[HSE06@PBE] Ta2O5 (space group Pmmn), -2.25% biaxial strain in the (100) plane: calculated VBM–CBM gap = 3.93 eV; vs expt.: unstrained Ta2O5 (phase not stated): band gap = 3.85 eV (crystalline)
[DFT-LDA] Al₆P₅As (space group P4̄m2, #115): calculated VBM–CBM gap = 1.28 eV
[HSE06@PBE] Al₆TeS₂Se₃, free-standing 2D crystal: calculated VBM–CBM gap = 2.72 eV
[r2SCAN meta-GGA] AlGa₅N₆ (space group Cm, #8), +4.5% (100) biaxial strain: calculated VBM–CBM gap = 1.82 eV
[r2SCAN meta-GGA] Tl₃GeF₇ (space group P4/mbm, #127), -1.6% (001) biaxial strain: calculated VBM–CBM gap = 3.93 eV
[GGA-PBEsol] In3GaTe2Se2 (space group C2), +0.75% biaxial strain in the (010) plane: calculated VBM–CBM gap = 0.00 eV
[HSE06@PBE] HfGeSi₂O₈ (space group Pmmm, #47), under 20 GPa: calculated VBM–CBM gap = 3.90 eV
[r2SCAN meta-GGA] GaInN₂ (space group P3m1, #156), +1.5% (112̄0) biaxial strain: calculated VBM–CBM gap = 0.47 eV; vs expt.: In0.5Ga0.5N (alloy, wurtzite, P63mc): band gap = 1.75 eV (film, 295 K, optical absorption)
[GW (G0W0@PBEsol)] CuPt-type AlInP₂, under 2 GPa: calculated VBM–CBM gap = 1.92 eV; vs expt.: In0.5Al0.5P (zincblende random alloy, F-43m): smallest direct gap = 2.6 eV (film, low-temperature optical absorption)
[DFT-LDA] NbSSe (space group R3m, #160), +0.8% (0001) biaxial strain: calculated VBM–CBM gap = 0.00 eV
[rev-vdW-DF2] AlGa₃Mn₄ (space group Pmmm, #47): calculated VBM–CBM gap = 0.00 eV
[HSE06@PBE] Zn₅Ge₃O₈ (space group Cm, #8), under 1 GPa: calculated VBM–CBM gap = 1.28 eV
[GGA-PBEsol] W₂ZrHfP₄ (space group Pmm2, #25): calculated VBM–CBM gap = 0.00 eV
[GGA-PBEsol] Bi₂SnTe₄ (space group I4̄m2, #119), at the lattice parameters of GeBi₂Te₄: calculated VBM–CBM gap = 0.00 eV
[r2SCAN meta-GGA] lithium iridate (Li₂IrO₃) (space group C2/m, #12): calculated VBM–CBM gap = 0.58 eV
[HSE06@PBE] In₂PI (space group P6̄m2, #187): calculated VBM–CBM gap = 0.82 eV
[rSCAN] Mn₂LiNaO₄ (space group Pmm2, #25): calculated VBM–CBM gap = 0.83 eV
[PBE+rVV10L] Zr₃N (space group R3̄c, #167), -2.25% (0001) biaxial strain: calculated VBM–CBM gap = 0.00 eV
[GW (G0W0@LDA)] KTaO3 (space group Pm-3m), -1.6% biaxial strain in the (001) plane: calculated VBM–CBM gap = 3.65 eV; vs expt.: unstrained KTaO3 (perovskite, Pm-3m): band gap = 3.6 eV
[GW (G0W0@PBE)] lithium indium oxide (LiInO₂) (space group P6̄m2, #187): calculated VBM–CBM gap = 1.55 eV; vs expt.: LiInO2 (I41/amd): optical gap = 4.0 eV (from a Tauc plot, at an unstated temperature, by diffuse reflectance, on a powder)
[DFT-LDA] IrScSb (space group P6̄2m, #189): calculated VBM–CBM gap = 0.00 eV
[GW (G0W0@PBE)] GaPSe₄ (space group I4̄, #82), -3.6% (001) biaxial strain: calculated VBM–CBM gap = 2.41 eV
[HSE06@PBE] MgSnO₂ (space group P4mm, #99): calculated VBM–CBM gap = 2.26 eV
[PBE+D3(BJ)] SbB₃N₄ (space group Imm2, #44): calculated VBM–CBM gap = 0.00 eV